C6H2Br2N2O (P212121), at 2 GPa by r2SCAN+D3(BJ) -> volume 12.5 Å³/atom; vs expt.: C6H2Br2N2O (P212121) at ambient pressure: volume = 13.87 Å³/atom (200 K, diffraction)
As3SbSTe5 (No. 160) by rev-vdW-DF2 -> volume 27.5 Å³/atom
W3Co3Pt2 (No. 25) by r2SCAN meta-GGA -> volume 14.2 Å³/atom
C10O10Re2 (No. 15) by rVV10 -> volume 15.9 Å³/atom
Mn3Si (No. 194), 120-degree spin ordering by DFT (PBEsol) -> volume 11.0 Å³/atom; vs expt.: Mn3Si (Fm-3m): volume = 11.71 Å³/atom (diffraction)
PdAg3Au3In5 (No. 156) by DFT-LDA -> volume 20.4 Å³/atom
ε-MoO3, +1.5% axial strain in the [100] direction by r2SCAN+rVV10 -> volume 12.4 Å³/atom; vs expt.: unstrained MoO3 (Pnma): volume = 12.68 Å³/atom (diffraction)
AgHg2GaS4 (I-42m) by r2SCAN meta-GGA -> volume 23.8 Å³/atom